Calculated properties

1. Tl$_{2}$SbBi (space group I$\bar{4}$2d): AM05 calculated energy gap 0.0 eV
2. Al$_{3}$ScZn$_{2}$O$_{8}$ (space group R$\bar{3}$m): PBEsol elastic-constant Debye temperature T$_{D}$ 698.9 K
3. HfAg$_{3}$KSe$_{4}$ (space group P$\bar{4}$3m): GAM second-order elastic constant C$_{44}$ 3.51 GPa, VRH Poisson's ratio 0.387
4. Sc$_{2}$LuLi$_{3}$Te$_{6}$ (space group P$\bar{3}$1m): PBEsol K$_{0}$ 38 GPa
5. Sc3Hf2AlRh6 (space group Immm), -3.6% biaxial strain in the (010) plane, other dimensions held: MACE-MPA-0 (machine-learned potential) E$_{strain}$ 50.30 meV per atom, average of the two in-plane principal stresses (tension taken as positive) -15.00 GPa
6. chalcopyrite zinc germanium arsenide: LAK calculated energy gap 1.0 eV [expt.: band gap = 1.15 eV]
7. Zr7In (space group Fm-3m): PET-MAD-S 1.6 (machine-learned potential) (remark: without LO-TO splitting) ω$_{max}$(Γ) 171 cm^-1
8. Sn$_{2}$CuNiCo (space group P3m1), +2% (11$\bar{2}$0) biaxial strain: r²SCAN (remark: without LO-TO splitting) ω$_{max}$(Γ) 265 cm^-1
9. TiGe$_{3}$C$_{4}$ (space group P3m1): GFN1-xTB (tight binding) second-order elastic constant C$_{13}$ 81.21 GPa, second-order elastic constant C$_{33}$ 295.2 GPa, second-order elastic constant C$_{44}$ 59.70 GPa, VRH Poisson's ratio 0.280, longitudinal wave speed c$_{L}$ in a polycrystal 7.062 km/s, polycrystalline shear wave velocity 3.902 km/s
10. CdSr$_{2}$Ba (space group I4/mmm): PET-OMat-S (machine-learned potential) (remark: without LO-TO splitting) ω$_{max}$(Γ) 94 cm^-1
11. CaAg3Ga2 (space group Cmmm): r²SCAN electronic density of states near the Fermi level (within about 0.2 eV) 0.325 states/eV per atom
12. LiPt$_{2}$Y (space group I4/mmm): PET-OMAD-S (machine-learned potential) formation enthalpy -0.9 eV/atom
13. SnPb$_{2}$S$_{2}$Te (space group P3m1): HSEsol calculated energy gap 0.5 eV
14. lead(IV) sulfide (space group Pnnm): sX-LDA calculated energy gap 0.7 eV
15. SrBaO$_{2}$ (space group P4/mmm): r²SCAN+D3(BJ) calculated energy gap 2.6 eV
16. CsNaZnS2 (space group I-4m2): LDA+U calculated direct gap E$_{g}$,dir 2.065 eV
17. CaPb$_{2}$SbBr$_{2}$Cl (space group P4/mmm): MS1 formation enthalpy -1.0 eV/atom
18. TiRu3Al2 (space group Cmmm): HSE06 cell volume per atom 13 Å3/atom
19. Ge$_{3}$P$_{4}$ (space group Fd$\bar{3}$m): LDA (VWN) electronic density of states near the Fermi level (within about 0.4 eV) 0.498 states/eV per atom
20. SnZn$_{2}$GeN$_{4}$ (space group I$\bar{4}$), ε_[001] = +0.5%, uniaxial: LDA calculated direct gap E$_{g}$,dir 0.826 eV
21. In$_{5}$N$_{4}$P (space group R3m): PBEsol frequency of the lowest Γ-point optical mode (negative values denote imaginary frequencies) 36.70 cm^-1
22. BiSr$_{2}$Br (space group R$\bar{3}$m): r²SCAN+D3(BJ)-ATM calculated energy gap 1.0 eV
23. CuRh$_{5}$ (space group P4/mmm): r²SCAN electronic density of states near the Fermi level (within about 0.2 eV) 1.268 states/eV per atom
24. GaAlCuAgTe$_{4}$ (space group I$\bar{4}$): HSE06 cell volume per atom 29 Å3/atom
25. MgAu2SiTe4 (space group I-42m): HSE06 calculated direct gap E$_{g}$,dir 0.700 eV
26. SrCs$_{2}$I$_{3}$Cl (space group Immm): HSE06 calculated direct gap E$_{g}$,dir 4.935 eV
27. Ti3MoRu4 (space group Pmmm): PBEsol K$_{0}$ 249 GPa
28. IrNaF$_{6}$ (space group R$\bar{3}$m): r²SCAN (remark: without LO-TO splitting) ω$_{max}$(Γ) 670 cm^-1
29. TiSrF$_{5}$ (space group C2/c), P = 6 GPa: r²SCAN+D3(BJ) cell volume per atom 12 Å3/atom
30. Zn$_{4}$W$_{2}$Ti$_{5}$Hf (space group I4/mmm): PET-OMat-S (machine-learned potential) cell volume per atom 16 Å3/atom
31. scandium(III) selenide (space group R$\bar{3}$c): PBEsol hole effective mass m$_{h}$* harmonically averaged over directions 0.269 m0, Voigt–Reuss–Hill shear modulus 29.47 GPa, E$_{VRH}$ 77.69 GPa, second-order elastic constant C$_{11}$ 102.4 GPa, second-order elastic constant C$_{12}$ 52.03 GPa
32. ZnGa2SnN4 (space group Pmm2): rVV10 (remark: doubtful: it includes the strain energy of another functional's geometry) formation enthalpy -0.2 eV/atom